First-principles data

Formula	Space group	Case	Method	Remark	Result	lab value
Y6In3O2	I4/mmm	+1.6% equibiaxial strain in (001)	HISS	-	volume 25 Å³ per atom	-
ScBi2O4Cl	P4/mmm	-	r2SCAN	-	hole mass (harmonic mean over directions) 0.888 m_e; shear modulus (Hill average) 43.94 GPa; Young's modulus (Hill average) 112.2 GPa; elastic constant C11 187.7 GPa; elastic constant C12 110.9 GPa	-
C7H10O5	P21	-	r2SCAN+D3(BJ)	-	lowest optical phonon at the zone centre (negative if imaginary) 44.05 cm⁻¹	-
BAl4P4As	R3m	-	r2SCAN	-	hole mass (harmonic mean over directions) 0.349 m_e	-
Sn13C	Imm2	-	PET-OMAD-S (machine-learned potential)	-	energy of formation 0.2 eV per atom	-
Ta6W5Nb	Immm	-	PBEsol	-	volume 17 Å³ per atom	-
BeCd3S2Se2	R3m	in the unit cell of BeZn3S2Se2	TPSSh	-	computed smallest direct gap 2.276 eV	-
La2NiGaO6	C2/m	FM	vdW-DF2	doubtful: it includes the strain energy of another functional's geometry	energy of formation -2.6 eV per atom	-
Fe6AlSn	P4/mmm	-	OFR2	doubtful: it includes the strain energy of another functional's geometry	energy of formation 0.0 eV per atom	-
BeHgCuS3	Imm2	-	PBEsol	-	energy of formation -0.4 eV per atom	-
TaNbCo5Ni	P4/mmm	-	HSE06	-	density of states within about 0.2 eV of the Fermi level 0.427 states/eV per atom	-
barium metasilicate (BaSiO3)	R-3m	+0.75% equibiaxial strain in (0001)	PBEsol	-	volume 12 Å³ per atom	-
rutile magnesium difluoride	-	+3% equibiaxial strain in (110)	G0W0+BSE	-	binding energy of the lowest direct exciton 1.657 eV; energy of the lowest bright exciton 9.654 eV; refractive index at 589 nm with excitons 1.380	unstrained MgF2 (P42/mnm): refractive index 1.39 (at 633 nm)
HfVNi4	Pmmn	-	PET-OMat-S (machine-learned potential)	-	lowest optical phonon at the zone centre (negative if imaginary) 76.58 cm⁻¹	-
CdAl2Se4	I-4	on the lattice of CdAl2S4	HSE06@PBE	-	computed smallest direct gap 3.287 eV	unstrained CdAl2Se4 (I-4): band gap 3.08 eV (13 K, optical energy gap)
sodium bismuth disulfide (NaBiS2)	R-3m	-	PBEsol	-	volume 23 Å³ per atom	-